Within MACE-MPA-0 (machine-learned potential), LaGa$_{2}$ (P6/mmm, #191) is found to have a volume of 24.2 Å³/atom. Measurements on it find a volume of 23.79 Å³/atom (diffraction). HfTi$_{4}$N$_{5}$ (Immm, #71) (at 4 GPa) was studied in SevenNet-l3i5 (machine-learned potential), where its volume equals 9.9 Å³/atom.